Relaxed structures from a DFT study of Ir on Sr's site in SrBi2Ta2O9 (Cmc21)

They can include metastable forms and reference structures, such as a clean host or a free molecule. Learned potentials proposed many of the starting structures, and made any amorphous part.

A periodic cell (Bi16IrO72Sr7Ta16, charge +2, net moment 1 μB), relaxed in DD-RSH-CAM with forces of up to 0.21 eV/Å left:
112
Lattice="0 0 -11.1166 0 11.1055 -5.5583 12.5713 -2.7764 0" pbc="T T T"
O 10.412 8.639 -15.735
O 6.222 8.495 -15.143
O 8.701 4.561 -14.178
O 3.88 7.319 -14.204
O 12.558 3.947 -14.097
Ta 10.52 4.193 -14.029
Ta 2.069 6.957 -14.041
Sr 0.033 9.659 -13.977
Bi 5.063 9.53 -13.458
Bi 5.041 3.941 -13.424
Bi 7.542 6.728 -13.416
O 10.478 2.61 -12.822
O 10.475 8.202 -12.815
O 2.072 5.557 -12.659
O 1.704 8.323 -12.705
O 10.869 5.454 -12.621
O 6.251 2.606 -12.328
O 6.345 5.366 -12.329
O 6.226 8.148 -12.349
O 8.783 0.902 -11.442
O 12.539 1.693 -11.401
O 8.672 6.571 -11.37
O 3.905 9.389 -11.406
Ta 10.58 1.416 -11.27
O 3.83 3.727 -11.259
Ta 2.02 4.118 -11.271
O 12.546 7.14 -11.32
Ta 2.087 9.726 -11.257
Ta 10.501 6.916 -11.198
Sr 0.05 6.965 -11.239
Bi 7.495 -1.201 -10.704
Bi 5.051 1.622 -10.678
Bi 7.547 4.372 -10.651
Bi 5.039 7.161 -10.661
Ir 12.058 -1.456 -10.622
O 1.369 2.534 -10.129
O 10.482 2.79 -9.956
O 10.504 8.428 -9.997
O 1.711 8.327 -9.933
O 2.325 -0.075 -9.825
O 11.03 0.061 -9.769
O 1.99 5.46 -9.837
O 10.858 5.6 -9.85
O 6.355 0.195 -9.568
O 6.246 2.97 -9.565
O 6.358 5.762 -9.574
O 6.237 8.516 -9.571
O 12.492 -1.788 -8.779
O 3.855 1.899 -8.634
O 12.544 3.976 -8.573
O 3.868 7.315 -8.565
O 8.594 -1.031 -8.485
Ta 2.097 1.398 -8.544
O 8.703 4.556 -8.546
Sr 0.046 9.742 -8.515
Sr 0.014 4.25 -8.428
Ta 10.514 4.159 -8.431
Ta 2.05 6.974 -8.449
Ta 10.359 -1.371 -8.333
Bi 7.506 1.245 -7.863
Bi 5.033 4.002 -7.875
Bi 7.503 6.769 -7.92
Bi 5.043 9.537 -7.902
O 10.466 8.071 -7.35
O 1.953 0.045 -7.158
O 10.531 2.69 -7.189
O 1.615 2.782 -7.233
O 1.993 5.585 -7.1
O 1.591 8.368 -7.106
O 10.897 -0.123 -7.036
O 10.966 5.506 -7.023
O 6.366 -0.184 -6.776
O 6.211 2.615 -6.795
O 6.35 5.411 -6.779
O 6.24 8.184 -6.805
O 3.88 3.794 -5.871
O 8.697 0.992 -5.798
O 12.547 1.571 -5.761
O 3.929 9.328 -5.821
Ta 2.059 4.122 -5.706
O 8.667 6.625 -5.723
Sr 0.042 6.868 -5.671
Ta 10.444 6.916 -5.748
Ta 2.158 9.76 -5.681
Sr 0.051 1.358 -5.627
Ta 10.519 1.379 -5.614
O 0.028 10.586 -5.606
Bi 7.552 -1.137 -5.118
Bi 7.507 4.344 -5.083
Bi 5.045 7.119 -5.103
Bi 4.997 1.571 -5.042
O 2.072 -0.001 -4.381
O 1.72 2.75 -4.413
O 10.514 2.886 -4.442
O 1.618 8.356 -4.392
O 2.021 5.526 -4.342
O 10.944 5.696 -4.313
O 10.895 0.108 -4.191
O 6.363 0.181 -3.994
O 6.191 2.981 -4.008
O 6.314 5.704 -3.986
O 0.039 1.139 -3.092
O 3.911 1.748 -3.068
O 8.791 -0.918 -2.902
Ta 2.063 1.395 -2.865
Sr 0.084 4.188 -2.929
Ta 10.584 -1.429 -2.84
Bi 7.622 1.157 -2.298
O 1.75 2.85 -1.685
O 2.185 -0.056 -1.625
O 11.136 -0.441 -1.174
O 6.365 -0.179 -1.236

A periodic cell (Bi16IrO72Sr7Ta16, charge +1), relaxed in DD-RSH-CAM with forces of up to 0.15 eV/Å left:
112
Lattice="0 0 -11.1166 0 11.1055 -5.5583 12.5713 -2.7764 0" pbc="T T T"
O 1.634 8.329 -15.446
O 10.44 8.31 -15.435
O 6.208 8.513 -15.116
O 8.674 4.573 -14.157
Ta 10.499 4.214 -14.062
Ta 2.049 6.99 -14.062
O 3.878 7.328 -14.145
O 12.556 3.908 -14.033
Sr 12.56 6.969 -14.029
Bi 5.083 3.988 -13.5
Bi 7.544 6.749 -13.411
Bi 5.02 9.51 -13.408
O 10.434 2.709 -12.718
O 2.092 5.494 -12.709
O 10.878 5.519 -12.661
O 1.67 8.303 -12.665
O 10.467 8.309 -12.708
O 1.547 2.715 -12.584
O 6.202 2.6 -12.378
O 6.363 5.369 -12.357
O 6.228 8.155 -12.331
O 8.667 6.566 -11.371
O 3.882 9.337 -11.362
Ir 12.552 -0.295 -11.285
O 8.587 1.022 -11.298
Ta 10.338 1.475 -11.26
O 12.551 1.625 -11.329
O 3.949 3.809 -11.317
Ta 2.198 4.248 -11.261
O 12.558 7.177 -11.333
Sr 12.56 4.201 -11.241
Ta 10.494 6.929 -11.245
Ta 2.058 9.706 -11.244
Bi 7.505 -1.188 -10.637
Bi 5.034 1.593 -10.646
Bi 7.526 4.392 -10.637
Bi 5.029 7.168 -10.62
O 11.014 -0.013 -9.985
O 1.523 2.76 -9.989
O 2.098 -0.027 -9.866
O 10.449 2.788 -9.925
O 2.088 5.552 -9.915
O 10.883 5.578 -9.895
O 1.665 8.349 -9.898
O 10.482 8.363 -9.931
O 6.222 2.966 -9.564
O 6.342 5.751 -9.559
O 6.206 8.543 -9.557
O 6.311 0.178 -9.549
O 8.724 -0.921 -8.656
O 3.81 1.871 -8.663
O 12.559 3.913 -8.6
O 8.677 4.575 -8.569
O 3.871 7.33 -8.574
Ta 10.53 -1.397 -8.474
Ta 2.012 1.38 -8.474
Sr 12.56 6.972 -8.452
O 12.557 -1.626 -8.439
Sr 12.555 1.43 -8.409
Ta 10.502 4.212 -8.427
Ta 2.04 6.984 -8.427
Bi 7.532 1.182 -7.859
Bi 5.017 3.971 -7.881
Bi 7.558 6.743 -7.836
Bi 4.971 9.5 -7.818
O 10.515 2.753 -7.153
O 10.444 8.236 -7.198
O 2.083 -0.01 -7.139
O 10.865 -0.003 -7.128
O 1.673 2.778 -7.129
O 2.028 5.534 -7.142
O 10.923 5.515 -7.106
O 1.626 8.296 -7.109
O 6.348 -0.196 -6.777
O 6.166 2.567 -6.799
O 6.354 5.366 -6.788
O 6.207 8.147 -6.763
O 8.654 1.028 -5.809
O 12.555 1.606 -5.751
O 3.887 3.79 -5.8
O 8.705 6.501 -5.814
O 12.555 7.151 -5.75
O 3.837 9.29 -5.812
Sr 12.556 -1.388 -5.696
Ta 10.484 1.367 -5.685
Ta 2.054 4.141 -5.685
Sr 12.559 4.136 -5.681
Ta 10.543 6.99 -5.682
Ta 2.009 9.765 -5.68
Bi 7.519 -1.178 -5.075
Bi 4.995 1.63 -5.108
Bi 7.576 4.42 -5.11
Bi 5.007 7.153 -5.086
O 2.058 0.027 -4.362
O 10.513 2.808 -4.368
O 2.028 5.576 -4.359
O 10.866 0.033 -4.321
O 1.667 2.804 -4.325
O 10.912 5.559 -4.327
O 6.326 0.216 -4.019
O 6.219 2.957 -4.007
O 6.34 5.726 -4.006
O 12.552 -1.619 -3.064
O 8.712 -0.963 -2.996
Sr 12.555 1.426 -2.987
O 3.819 1.834 -2.997
Ta 10.518 -1.414 -2.907
Ta 2.022 1.365 -2.906
Bi 7.465 1.185 -2.372
O 2.094 -0.084 -1.63
O 10.983 -0.066 -1.465
O 6.306 -0.174 -1.233

A periodic cell (Bi16IrO72Sr7Ta16, net moment 1 μB), relaxed in DD-RSH-CAM with forces of up to 0.15 eV/Å left:
112
Lattice="0 0 -11.1166 0 11.1055 -5.5583 12.5713 -2.7764 0" pbc="T T T"
O 10.436 8.302 -15.409
O 1.645 8.447 -15.431
O 6.246 8.515 -15.094
O 8.693 4.559 -14.169
O 3.869 7.347 -14.158
O 0.012 6.719 -14.11
Ta 10.52 4.188 -14.011
Ta 2.044 6.927 -14.013
Sr 12.539 6.996 -14.038
Bi 5.017 3.985 -13.378
Bi 7.529 6.776 -13.392
Bi 5.003 9.53 -13.396
O 2.072 5.44 -12.808
O 10.522 2.816 -12.672
O 10.884 5.577 -12.683
O 10.488 8.347 -12.661
O 1.672 8.25 -12.637
O 1.662 2.619 -12.549
O 6.246 2.632 -12.326
O 6.34 5.396 -12.317
O 6.204 8.161 -12.329
O 3.865 3.786 -11.395
O 3.879 9.362 -11.376
O 0.009 9.948 -11.355
O 8.67 1.07 -11.337
O 0.011 4.445 -11.339
O 8.669 6.61 -11.328
Ta 2.037 9.71 -11.288
Ta 10.524 1.348 -11.222
Ta 2.018 4.142 -11.202
Sr 12.526 4.171 -11.226
Ta 10.494 6.966 -11.241
Bi 7.551 -1.173 -10.6
Bi 5.008 1.6 -10.606
Bi 7.528 4.376 -10.616
Bi 5.011 7.152 -10.614
O 1.888 0.242 -10.183
O 2.081 5.689 -10.023
O 10.848 0.061 -9.85
O 10.535 2.811 -9.9
O 10.877 5.578 -9.891
O 1.69 8.428 -9.857
O 10.615 8.366 -9.888
O 1.728 2.978 -9.736
O 6.207 2.978 -9.552
O 6.213 8.53 -9.551
O 6.346 0.201 -9.545
O 6.329 5.748 -9.543
O 8.665 -0.979 -8.574
O 3.862 1.689 -8.634
O 8.668 4.532 -8.563
O 3.879 7.336 -8.573
Ta 10.521 -1.365 -8.505
Ta 2.005 1.427 -8.492
Ta 10.494 4.179 -8.452
O 0.013 6.735 -8.546
Ta 2.055 6.938 -8.486
Sr 12.527 6.915 -8.493
O 12.542 -1.583 -8.419
Sr 12.519 1.406 -8.434
Bi 7.56 1.169 -7.864
Bi 5.069 9.547 -7.862
Bi 5.024 3.987 -7.832
Bi 7.534 6.744 -7.832
O 2.068 -0.135 -7.322
O 2.065 5.447 -7.231
O 10.297 8.266 -7.164
O 10.849 0.002 -7.097
O 10.534 2.766 -7.109
O 10.898 5.544 -7.102
O 1.708 2.684 -7.049
O 1.662 8.228 -7.034
O 6.335 -0.159 -6.771
O 6.212 2.583 -6.793
O 6.33 5.368 -6.776
O 6.232 8.157 -6.77
O 12.548 7.337 -5.892
O 8.668 1.018 -5.759
O 3.887 3.793 -5.789
O 0.014 4.365 -5.764
O 8.648 6.54 -5.772
Sr 12.522 -1.395 -5.731
Ta 10.499 1.348 -5.659
Sr 12.527 4.109 -5.675
Ta 2.055 4.159 -5.689
Ta 10.459 6.963 -5.683
O 3.921 9.367 -5.698
Ta 2.105 9.641 -5.736
Bi 7.542 -1.172 -5.073
Bi 5.082 1.606 -5.111
Bi 7.559 4.374 -5.042
Bi 5.037 7.15 -5.045
O 2.018 0.158 -4.523
O 2.058 5.647 -4.452
O 10.945 5.59 -4.368
O 10.932 -0.014 -4.318
O 1.665 2.83 -4.258
O 10.535 2.789 -4.339
O 6.342 0.179 -3.993
O 6.244 2.959 -4
O 6.355 5.752 -3.983
O 8.649 -1.023 -3.045
Ta 2.141 1.374 -2.975
O 3.922 1.798 -2.974
Sr 12.547 1.382 -2.856
Ta 10.455 -1.373 -2.832
O 0 1.115 -2.698
Bi 7.551 1.226 -2.258
O 2.311 -0.314 -1.898
O 10.786 0.061 -1.597
O 6.365 -0.164 -1.215
Ir 0.751 0.857 -0.765

A periodic cell (Bi16IrO72Sr7Ta16, charge -1), relaxed in DD-RSH-CAM with forces of up to 0.10 eV/Å left:
112
Lattice="0 0 -11.1166 0 11.1055 -5.5583 12.5713 -2.7764 0" pbc="T T T"
O 1.678 8.357 -15.476
O 6.254 8.504 -15.142
O 9.776 7.868 -14.953
O 8.703 4.564 -14.182
O 3.919 7.299 -14.187
O 0.014 6.731 -14.084
Ta 10.531 4.169 -14.037
Ta 2.089 6.952 -14.04
Sr 0.077 9.681 -13.983
Bi 7.579 6.706 -13.469
Bi 4.996 3.961 -13.374
Bi 5.043 9.516 -13.403
O 2.084 5.539 -12.739
O 10.904 5.591 -12.707
O 1.726 8.308 -12.684
O 10.515 2.861 -12.615
O 10.649 8.426 -12.549
O 6.228 2.569 -12.356
O 6.344 5.351 -12.354
O 6.219 8.129 -12.345
O 8.699 1.03 -11.37
O 3.911 3.825 -11.404
O 8.71 6.602 -11.378
O 3.909 9.397 -11.405
Ta 10.54 1.4 -11.27
O 0.029 4.44 -11.318
Sr 0.032 6.953 -11.259
O 0.026 9.912 -11.28
Ta 2.044 4.138 -11.248
Ta 10.535 6.939 -11.215
Ta 2.074 9.745 -11.229
Ir 11.822 -1.919 -10.723
Bi 7.548 -1.197 -10.652
Bi 5.066 1.574 -10.651
Bi 5.056 7.123 -10.68
Bi 7.557 4.366 -10.646
O 10.926 -0.163 -10.081
O 2.076 5.637 -9.961
O 2.275 -0.014 -9.896
O 10.911 5.513 -9.924
O 1.701 8.383 -9.88
O 10.539 2.683 -9.834
O 1.794 2.865 -9.846
O 10.539 8.238 -9.751
O 6.356 0.181 -9.588
O 6.246 2.958 -9.592
O 6.344 5.73 -9.615
O 6.218 8.518 -9.597
O 12.564 -1.676 -8.819
O 8.687 -0.894 -8.609
O 8.694 4.551 -8.605
Ta 10.448 -1.515 -8.544
Ta 2.115 1.406 -8.532
Sr 12.559 1.382 -8.527
O 3.936 1.75 -8.533
O 0.002 6.717 -8.531
Ta 2.064 6.969 -8.472
O 3.893 7.365 -8.545
Ta 10.538 4.235 -8.416
Sr 12.564 7.001 -8.43
Bi 7.579 1.179 -7.863
Bi 5.045 3.951 -7.863
Bi 7.581 6.743 -7.881
Bi 5.027 9.486 -7.892
O 1.964 -0.006 -7.171
O 10.908 -0.002 -7.214
O 2.065 5.516 -7.185
O 1.633 2.718 -7.144
O 10.525 2.809 -7.084
O 10.898 5.605 -7.117
O 1.618 8.327 -7.091
O 10.686 8.568 -6.871
O 6.38 -0.202 -6.808
O 6.252 2.615 -6.777
O 6.368 5.372 -6.817
O 6.248 8.152 -6.813
O 8.682 6.637 -5.956
O 3.894 3.767 -5.859
O 8.692 1.005 -5.842
Ta 10.537 1.33 -5.752
O 0.009 4.375 -5.789
O 3.907 9.314 -5.839
Sr 0.024 1.359 -5.7
Ta 2.059 4.132 -5.718
Sr 0.007 6.906 -5.706
Ta 2.107 9.741 -5.687
O 12.551 7.337 -5.607
Ta 10.446 7.018 -5.474
Bi 7.564 -1.195 -5.069
Bi 7.52 4.308 -5.116
Bi 5.06 7.137 -5.102
Bi 5.017 1.584 -5.046
O 10.895 -0.053 -4.42
O 2.101 0.056 -4.397
O 1.709 2.809 -4.361
O 10.955 5.52 -4.379
O 2.048 5.578 -4.409
O 10.547 2.729 -4.311
O 6.38 5.734 -4.062
O 6.372 0.173 -4.007
O 6.243 2.952 -4.024
O 0.041 1.198 -3.082
O 3.9 1.766 -3.057
O 8.716 -1.069 -3.025
Sr 0.047 4.205 -2.954
Ta 10.575 -1.304 -2.877
Ta 2.042 1.42 -2.858
Bi 7.569 1.167 -2.279
O 10.841 0.2 -1.742
O 2.106 -0.075 -1.643
O 1.744 2.816 -1.601
O 6.354 -0.182 -1.222

A periodic cell (Bi16IrO72Sr7Ta16, charge +3, net moment 2 μB), relaxed in DD-RSH-CAM with forces of up to 0.17 eV/Å left:
112
Lattice="0 0 -11.1166 0 11.1055 -5.5583 12.5713 -2.7764 0" pbc="T T T"
O 10.559 8.685 -15.827
O 1.627 8.452 -15.484
O 6.257 8.469 -15.136
O 8.719 4.574 -14.188
O 3.885 7.337 -14.189
Ta 10.538 4.235 -14.066
O 0.003 6.754 -14.148
Ta 2.076 6.925 -14.008
Sr 0.09 9.7 -13.939
Bi 5.03 9.513 -13.468
Bi 4.889 3.888 -13.422
Bi 7.499 6.711 -13.427
O 10.653 8.25 -12.879
O 10.514 2.669 -12.824
O 2.056 5.434 -12.798
O 10.912 5.487 -12.649
O 1.725 8.279 -12.641
O 6.211 2.614 -12.31
O 6.285 5.409 -12.268
O 6.204 8.154 -12.346
O 1.246 2.33 -12.202
O 3.755 3.691 -11.499
O 8.78 0.948 -11.431
O 0.001 4.509 -11.376
O 8.691 6.612 -11.44
O 3.915 9.442 -11.409
Ta 10.532 1.488 -11.286
Ta 10.51 6.897 -11.246
Sr 0.08 7.006 -11.186
O 12.567 7.123 -11.245
Ta 2.099 9.748 -11.207
Ta 1.973 4.131 -11.149
Ir 12.103 -1.387 -11.007
Bi 7.498 -1.236 -10.731
Bi 5.074 1.541 -10.705
Bi 7.454 4.321 -10.703
Bi 5.041 7.119 -10.718
O 10.439 8.449 -10.075
O 11.136 0.033 -9.973
O 2.061 5.634 -9.961
O 2.371 0.032 -9.913
O 10.473 2.802 -9.944
O 10.825 5.611 -9.863
O 1.759 8.398 -9.856
O 1.799 2.966 -9.659
O 6.387 0.166 -9.6
O 6.193 2.955 -9.576
O 6.307 5.725 -9.582
O 6.257 8.458 -9.581
O 0.058 1.059 -9.091
O 8.753 -1.005 -8.594
O 12.565 4.014 -8.559
Ta 2.161 1.417 -8.473
O 8.689 4.521 -8.527
O 3.91 7.331 -8.509
Sr 0.04 9.672 -8.504
Ta 10.524 -1.346 -8.427
O 3.955 1.732 -8.43
Ta 10.491 4.167 -8.436
Sr 0.064 4.26 -8.369
Ta 2.095 6.978 -8.401
Bi 7.45 6.694 -7.961
Bi 5.06 9.455 -7.958
Bi 7.53 1.189 -7.879
Bi 4.977 3.934 -7.847
O 10.329 8.1 -7.364
O 1.89 -0.014 -7.162
O 10.551 2.716 -7.184
O 2.038 5.493 -7.167
O 11.013 -0.069 -7.141
O 1.62 2.671 -7.034
O 10.933 5.544 -7.027
O 1.649 8.32 -7.037
O 6.355 -0.185 -6.791
O 6.19 2.546 -6.753
O 6.321 5.335 -6.789
O 6.26 8.151 -6.818
O 0.068 10.858 -5.952
O 8.737 0.95 -5.861
O 3.872 3.72 -5.809
Ta 10.339 6.919 -5.783
O 12.57 1.603 -5.742
O 8.601 6.612 -5.671
Sr 0.066 6.899 -5.659
O 4.041 9.301 -5.739
Sr 0.062 1.346 -5.579
Ta 10.541 1.39 -5.644
Ta 2.048 4.097 -5.625
Ta 2.304 9.736 -5.644
Bi 7.552 -1.19 -5.129
Bi 5.02 1.558 -5.141
Bi 7.464 4.29 -5.062
Bi 5.056 7.082 -5.088
O 2.101 0.088 -4.353
O 10.51 2.884 -4.444
O 2.06 5.625 -4.422
O 10.962 5.772 -4.336
O 10.906 0.088 -4.25
O 1.659 2.868 -4.181
O 6.343 0.14 -4.022
O 6.19 2.875 -3.998
O 6.309 5.674 -3.995
O 12.546 -1.722 -3.095
Ta 10.504 -1.465 -2.955
O 8.723 -0.91 -3.005
Sr 0.004 4.204 -2.865
O 3.729 1.935 -2.786
Ta 1.97 1.332 -2.746
Bi 7.538 1.157 -2.358
O 2.256 -0.22 -1.689
O 11.079 -0.372 -1.335
O 6.334 -0.165 -1.235

A periodic cell (Bi16IrO72Sr7Ta16, atomic moments summing to 0.9 μB), relaxed in r2SCAN:
112
Lattice="0 0 -11.1166 0 11.1055 -5.5583 12.5713 -2.7764 0" pbc="T T T"
O 10.635 8.602 -15.742
O 1.645 8.374 -15.444
O 6.299 8.432 -15.103
O 12.558 3.926 -14.08
O 8.646 4.582 -14.11
O 3.936 7.342 -14.139
Ta 10.49 4.153 -14.004
Ta 2.091 6.965 -14.001
Sr 0.031 9.773 -14.012
Bi 5.038 4.027 -13.498
Bi 7.562 6.791 -13.518
Bi 5.031 9.557 -13.545
O 10.44 8.144 -12.907
O 10.441 2.609 -12.838
O 1.791 2.808 -12.663
O 2.104 5.561 -12.669
O 10.871 5.445 -12.584
O 1.71 8.341 -12.645
O 6.313 2.72 -12.304
O 6.28 5.489 -12.315
O 6.292 8.262 -12.318
O 8.647 1.009 -11.356
O 12.559 1.685 -11.303
O 3.958 3.827 -11.291
O 8.631 6.585 -11.331
Ta 10.492 6.94 -11.275
O 12.558 7.185 -11.325
O 3.964 9.379 -11.293
Ta 10.514 1.379 -11.196
Ta 2.087 4.126 -11.208
Sr 0.046 6.96 -11.199
Ta 2.12 9.741 -11.231
Bi 7.556 -1.205 -10.736
Bi 5.037 1.593 -10.721
Bi 7.556 4.366 -10.743
Bi 5.025 7.125 -10.736
O 10.426 2.965 -10.057
O 10.484 8.533 -10.108
O 2.185 -0.002 -9.857
O 2.095 5.612 -9.9
O 1.722 8.369 -9.852
O 1.729 2.85 -9.814
O 10.852 5.68 -9.806
O 10.809 0.219 -9.701
O 6.281 0.106 -9.538
O 6.331 2.882 -9.528
O 6.265 5.656 -9.548
O 6.31 8.414 -9.542
O 8.647 -1.072 -8.59
Ta 10.525 -1.349 -8.475
Ta 2.088 1.417 -8.492
O 3.959 1.803 -8.541
O 12.555 3.947 -8.523
Ta 10.476 4.166 -8.476
O 8.632 4.565 -8.528
O 3.961 7.315 -8.531
Sr 0.047 9.687 -8.466
O 0.025 1.188 -8.389
Sr 0.048 4.174 -8.411
Ta 2.118 6.956 -8.439
Bi 7.557 1.227 -7.968
Bi 5.032 3.97 -7.961
Bi 7.514 6.779 -7.98
Bi 5.046 9.566 -7.96
O 10.22 7.96 -7.479
O 10.449 2.618 -7.267
O 2.136 -0.007 -7.107
O 1.746 2.764 -7.056
O 2.091 5.516 -7.108
O 1.692 8.303 -7.06
O 10.83 -0.123 -6.996
O 10.877 5.417 -6.98
O 6.285 -0.094 -6.785
O 6.315 2.671 -6.772
O 6.283 5.457 -6.751
O 6.307 8.249 -6.769
O 8.62 1.01 -5.754
O 0.021 10.109 -5.849
Sr 0.047 1.391 -5.685
Ta 10.471 1.384 -5.678
O 12.552 1.596 -5.733
O 3.966 3.79 -5.718
Ta 10.432 6.866 -5.714
O 3.98 9.316 -5.734
Ta 2.154 9.732 -5.668
Ta 2.116 4.124 -5.646
O 8.596 6.605 -5.634
Sr 0.041 6.887 -5.646
Bi 7.508 -1.203 -5.229
Bi 5.046 1.572 -5.18
Bi 7.543 4.35 -5.151
Bi 5.036 7.116 -5.186
O 10.452 2.927 -4.484
O 2.011 0.064 -4.329
O 1.67 2.775 -4.275
O 2.088 5.591 -4.34
O 10.901 5.688 -4.259
O 10.86 0.085 -4.213
O 6.27 0.088 -3.995
O 6.297 2.887 -3.98
O 6.266 5.65 -3.958
Ta 10.387 -1.4 -2.954
O 3.986 1.769 -2.994
O 8.582 -0.991 -2.91
Ta 2.159 1.407 -2.82
Sr 0.021 4.149 -2.829
O 12.568 -1.661 -2.712
Bi 7.55 1.233 -2.373
O 2.307 -0.097 -1.615
O 10.894 -0.148 -1.412
O 6.253 -0.058 -1.195
Ir 11.801 -1.925 -0.763
